Calculated properties

Compound & Symmetry & Method & Result & lab value \\
\hline
GeS3Ta & P21/m, #11 & r2SCAN+rVV10 & density 5.69 g/cm³; energy above competing phases 47 meV/atom; cohesive energy 5.13 eV/atom; states at Fermi level 0.37 per eV per atom & - \\
CuInTe2 & I-42d & r2SCAN+rVV10 & volume 29.8 Å³ per atom & volume = 29.33 Å³/atom (diffraction) \\